Calculated properties

Task: estimate the r2SCAN meta-GGA result for As1 In4 N3 (P3m1) (under uniaxial strain of -1.2% in the [0001] direction).
Answer: a-axis lattice constant 3.702 angstrom, lattice parameter c 12.24 angstrom, mass density 6.586 g/cm^3, mean nearest-neighbour (NN) spacing 2.216 angstrom and strain averaged over the two transverse directions 0.341 %

Q: What does r2SCAN meta-GGA give for P2 W1 (C2/m) (under uniaxial strain of +1.5% in the [100] direction)?
A: The a-axis lattice constant is 8.610 angstrom, the lattice constant b is 3.186 angstrom, the lattice parameter c is 7.468 angstrom, the mass density is 9.170 g/cm^3, the mean nearest-neighbour (NN) spacing is 2.398 angstrom and the shortest P–X distance (X in the first shell) is 2.206 angstrom.
When P2 W1 (alpha, monoclinic OsGe2-type, C2/m) is measured, a = 8.49, b = 3.162, c = 7.456 Å (single crystal, single-crystal X-ray diffraction, on the paper's own axes). When unstrained P2 W1 (α, C2/m) is measured, the density is 9.3 g/cm³.